First-principles data

Boltzmann equation in the hybrid HSE06 gives SrPbDyTaO6 (P21/c) (temperature: 300) an orientationally averaged κ_ph at T = 300 K from the BTE with HSE06 force constants of 1.39 W m⁻¹ K⁻¹, a lattice contribution to the thermal conductivity at 300 K, minimized over direction (Boltzmann equation, HSE06 hybrid functional) of 1.31 W m⁻¹ K⁻¹, an anisotropy factor κ_lat(max)/κ_lat(min) at T = 300 K from the BTE with the HSE06 hybrid functional of 1.15, an average phonon linewidth-to-frequency ratio at 300 K from the Boltzmann transport equation with HSE06 of 4.87 % and a wave-like tunneling fraction of κ_L at 300 K from the Boltzmann transport equation with HSE06 of 41.86 %. phonons at Γ and the response to a field (r²SCAN+rVV10) predicts that Bi2SeS2 (R3m) has a static dielectric constant ε_s (AMSET input) of 55.1 and an effective polar phonon energy of 29 meV. r²SCAN+D4 gives the (010) surface of C2H6B2F2 (P-1) a VBM depth below vacuum of 6.40 eV. DFT-r2SCAN predicts that intermetallic CaCu2Ga (P63/mmc) has a calculated E_g of 0.00 eV. DFT-r2SCAN gives Nd2B5C3 (Amm2) an electrical resistivity at 300 K of 18.6 μΩ·cm. GW (G0W0 from r²SCAN) predicts that magnesium gallium oxide (MgGa2O4) (P213) has a calculated E_g of 5.43 eV. r²SCAN+rVV10 predicts that CdGa2GeAs4 (I-42m) has a formation energy from the elements of -0.28 eV atom⁻¹. r²SCAN+rVV10 predicts that lithium copper vanadium telluride (Li2Cu7V3Te12) (Cmm2) (temperature: 300) has a phonon thermal conductivity along the c axis at 300 K from r2SCAN Boltzmann transport calculations of 0.66 W m⁻¹ K⁻¹. r²SCAN+U with the gap of HSE06, with independent particles predicts that copper zirconium oxide (Cu2ZrO4) (I41/a) has a film extinction coefficient at 193 nm of 0.58 and a film refractive index at 193 nm of 2.24. DFT-HSE06 predicts that zinc manganese selenide (ZnMnSe2) (P-4m2) has a calculated E_g of 2.74 eV. DFT-r2SCAN predicts that Hf3O3N2 (Cmcm) has a mean atomic volume of 13.9 A^3/atom. phonons at Γ and the response to a field (r²SCAN+rVV10) predicts that intermetallic Sr3LuBi3 (P213) (temperature: 600, bands: hse06, carriers: holes, doping: 19) has a static dielectric constant ε_s (AMSET input) of 24.9 and an effective polar phonon energy of 13 meV. DFT-r2SCAN gives a (100) slab of tin selenide (SnSe) (P21/m) a VBM depth below vacuum of 4.50 eV. In experiments on SnSe (orthorhombic (GeS-type, Pnma)), the ionisation energy is 4.92 eV ((100) face, XPS secondary cut-off). AMSET (r²SCAN's bands fitted to HSE06's, with spin-orbit coupling) gives ordered In0.5Ga1.5O3 (R-3) (temperature: 300, bands: hse06, carriers: electrons, doping: 19) an n-type carrier mobility at 300 K computed with AMSET of 335 cm2/V·s, a μ_e (AMSET, 300 K, second-best axis) of 342 cm2/V·s, a polar optical phonon (POP) fraction of intrinsic electron scattering at 300 K of 95 %, an electron POP scattering rate at 300 K (undoped crystal) of 20.2 per ps, a μ_e (n = 10¹⁹ cm⁻³, 300 K, AMSET) of 210 cm2/V·s and an electron conductivity σ_n at 300 K (10¹⁹ electrons/cm³, AMSET) of 336 S/cm. DFT-HSE06 gives CsRb4GeAs3 (Pnma) a mean atomic volume of 38.4 A^3/atom. DFT-HSE06 predicts that Zn2P2O7 (C2) has a formation energy from the elements of -2.10 eV atom⁻¹. When Zn2P2O7 (C2/c) is measured, the formation enthalpy is -600 kcal/mol, or -2.365 eV/atom (single crystal, 298.15 K). DFT-r2SCAN gives ordered Mg0.875Zn0.125O (001) (P4/mmm) a surface energy per unit area of 0.97 J m⁻². Boltzmann equation in r²SCAN gives aluminum tungsten nitride (Al2WN4) (R-3) (temperature: 300) an isotropic average of the lattice thermal conductivity tensor at 300 K (Boltzmann transport, r2SCAN meta-GGA) of 33.79 W m⁻¹ K⁻¹, a κ_lat along the lowest-conductivity axis (T = 300 K, BTE, r²SCAN) of 26.39 W m⁻¹ K⁻¹, a max/min LTC anisotropy at 300 K (DFT-r2SCAN + BTE) of 1.84, a r2SCAN BTE mode-averaged phonon linewidth normalized by frequency at 300 K of 0.37 % and an off-diagonal fraction κ_OD/κ_L at 300 K (BTE, r2SCAN) of 1.37 %. DFT-r2SCAN predicts that ordered NaGa0.5Al0.5Sn2 (30-1) (P21) has a surface energy per unit area of 0.60 J m⁻². AMSET (r²SCAN's bands fitted to HSE06's, with spin-orbit coupling) gives SrO2 (Cmce) (temperature: 600, bands: hse06, carriers: electrons, doping: 21) a Seebeck coefficient at 600 K and an electron concentration of 10²¹ cm⁻³ (AMSET) of -237 μV K⁻¹. DFT-r2SCAN gives Cu3AsS2 (Imm2) a signed spin polarisation of the current (majority +, minority −) of 0.00 %, a lowest Drude plasma frequency in any crystal direction of 3.36 eV, a maximum directional plasma frequency ω_p,max of 4.88 eV, a ρλ figure of merit of 13.2 10⁻¹⁶ Ω m², a best-axis ρλ product of 9.2 10⁻¹⁶ Ω m² and a ρ_0λ along the worst transport axis of 18.0 10⁻¹⁶ Ω m². r²SCAN+rVV10 predicts that intermetallic RhPdIn2 (Fm-3m) has a shear modulus of 35 GPa and a modulus of elasticity in tension of 97 GPa. r²SCAN+rVV10 gives Cd4Ge3SiAs8 (P-4) a formation energy from the elements of -0.15 eV atom⁻¹. DFT-r2SCAN gives Ta4Nb2C5 (C2/m) a net magnetization of 0.00 μ_B/atom.